Calculations on USbTe (space group P4/nmm) with PBEsol yield a density of states within about 0.4 eV of the Fermi level of 2.159 states/eV per atom, a spin polarisation near the Fermi level of 86.17 % and a largest spin moment on one atom of 2.298 μB. Experimentally, it has an ordered moment of 1.93 μB (tetragonal P4/nmm, single crystal, for U, magnetization).

With LDA, we obtain for AlB2-type titanium diboride a density of states within about 0.4 eV of the Fermi level of 0.142 states/eV per atom.

Calculations on a neutral C vacancy (V_C) (site 2 of 2) in Ti4C3O (space group #65) (32-atom cell) with r²SCAN+D3(BJ)-ATM yield a density of states within about 0.4 eV of the Fermi level of 0.323 states/eV per atom.

Calculations on Ir replacing Pt (Ir_Pt) in RhPt3Al4 (space group #146) (1 in 12) with HSE06 yield a density of states within about 0.4 eV of the Fermi level of 0.370 states/eV per atom.

Calculations on Pb replacing Sn (Pb_Sn) (site 1 of 2) in Mg2Sn5 (space group #127) (10% Pb) with r²SCAN-L (remark: doubtful) yield a density of states within about 0.4 eV of the Fermi level of 0.451 states/eV per atom.

With mBEEF, we obtain for WPd7Pt (space group #44) a density of states within about 0.4 eV of the Fermi level of 0.776 states/eV per atom.

With r2SCAN, we obtain for Sn replacing Ga (Sn_Ga) in PdGaAl (space group #107) (1 in 9) a density of states within about 0.4 eV of the Fermi level of 0.224 states/eV per atom.

With OFR2, we obtain for the neutral Si self-interstitial (Si_i) in BaPd6Si4 (space group #187) (33-atom cell) a density of states within about 0.4 eV of the Fermi level of 0.396 states/eV per atom.

Calculations on Au2Sb (space group #194) with PBEsol+D3(BJ) yield a density of states within about 0.4 eV of the Fermi level of 0.385 states/eV per atom.

With PBEsol, we obtain for a neutral Sc-on-Al antisite defect (Sc_Al) (site 1 of 2) in Sc4AgAl3 (space group #47) (32-atom cell) a density of states within about 0.4 eV of the Fermi level of 0.822 states/eV per atom.

With r2SCAN, we obtain for Hf replacing Nb (Hf_Nb) (14-fold site) in Nb3N (space group #62) (1 in 24) a density of states within about 0.4 eV of the Fermi level of 0.498 states/eV per atom.

With SG4, we obtain for Rb4CaCdSn2 (space group #12) a density of states within about 0.4 eV of the Fermi level of 0.437 states/eV per atom and an energy of mixing from Rb2CdSn and Rb2CaSn in the Cmcm structure of -20.77 meV/atom.

Calculations on Cd replacing Ga (Cd_Ga) in ScGaAl (space group #187) (1 in 12) with r²SCAN+SOC (remark: doubtful) yield a density of states within about 0.4 eV of the Fermi level of 0.351 states/eV per atom.

Calculations on SrCaZn2Sn2 (space group #12) with PBEsol yield a density of states within about 0.4 eV of the Fermi level of 0.259 states/eV per atom.

With MGGAC, we obtain for Nb3ZnMg2 (space group #123) a density of states within about 0.4 eV of the Fermi level of 0.633 states/eV per atom.

With HSE06, we obtain for Sn3Si2 (space group Cm) a density of states within about 0.4 eV of the Fermi level of 0.046 states/eV per atom.

With PBEsol, we obtain for Zr2Mo3Ge4 (space group #14) a density of states within about 0.4 eV of the Fermi level of 0.648 states/eV per atom, a shear modulus (Hill average) of 86.71 GPa, a Young's modulus (Hill average) of 225.0 GPa, a Poisson's ratio (Hill average) of 0.297, a longitudinal speed of sound in a polycrystal of 5.905 km/s and a transverse speed of sound in a polycrystal of 3.172 km/s.

Calculations on Ti12Al6CN5 (space group P-31m) with vdW-DF-cx yield a density of states within about 0.4 eV of the Fermi level of 0.445 states/eV per atom.

Calculations on Co replacing Ru (Co_Ru) in RuIr3 (space group #194) (1 in 6) with AM05 yield a density of states within about 0.4 eV of the Fermi level of 1.125 states/eV per atom, a spin polarisation near the Fermi level of -1.82 %, a net spin moment of the cell of 2.182 μB and a largest spin moment on one atom of 1.598 μB.

With HSE06, we obtain for Cu replacing Mg (Cu_Mg) in MgAuAg3 (space group #15) (1 in 6) a density of states within about 0.4 eV of the Fermi level of 0.228 states/eV per atom.

With HSE06, we obtain for Ta replacing Sc (Ta_Sc) in rock-salt scandium monosulfide (1 in 16) a density of states within about 0.4 eV of the Fermi level of 0.440 states/eV per atom.

With LDA, we obtain for Au substituting for Pd (site 1 of 3) in Ca6Pd5 (space group C2/m) (1 in 15) a density of states within about 0.4 eV of the Fermi level of 0.397 states/eV per atom.

With SOGGA11, we obtain for vanadium replacing Ta (3-fold site) in Ta3AlC2 MAX phase (1 in 24) a density of states within about 0.4 eV of the Fermi level of 0.219 states/eV per atom.

With AM05, we obtain for a neutral Hf vacancy in Hf2NbPd9 (space group P4/mmm) (24-atom cell) a density of states within about 0.4 eV of the Fermi level of 0.309 states/eV per atom.

With HISS, we obtain for Lu6PS4 (space group #63) a density of states within about 0.4 eV of the Fermi level of 0.386 states/eV per atom.

Calculations on Sn substituting for In (site 1 of 4) in In4GaAlSb6 (space group C2) (12.5% Sn) with PBEsol yield a density of states within about 0.4 eV of the Fermi level of 0.419 states/eV per atom.

Calculations on Zr replacing Ti (Zr_Ti) (4-fold site) in Ti8C5 (space group #166) (12.5% Zr) with LDA yield a density of states within about 0.4 eV of the Fermi level of 0.555 states/eV per atom.

With r2SCAN, we obtain for Sc2FeSiSn (space group #12) a density of states within about 0.4 eV of the Fermi level of 0.584 states/eV per atom.

With HSE06, we obtain for a neutral Ta-on-Nb antisite defect (Ta_Nb) in TaNbRu4Co2 (space group #123) (32-atom cell) a density of states within about 0.4 eV of the Fermi level of 0.724 states/eV per atom.

With r²SCAN+D3(BJ)-ATM, we obtain for a neutral Sc vacancy (V_Sc) (site 2 of 2) in Sc3Pd12Sn (space group #123) (32-atom cell) a density of states within about 0.4 eV of the Fermi level of 0.671 states/eV per atom.

Calculations on Ru6Al5P (space group #12) with MS-PBEl yield a density of states within about 0.4 eV of the Fermi level of 0.562 states/eV per atom.

With rev-vdW-DF2, we obtain for Se replacing Te (Se_Te) (site 2 of 2) in palladium ditelluride (PdTe2) (space group #62) (1 in 16) a density of states within about 0.4 eV of the Fermi level of 0.456 states/eV per atom.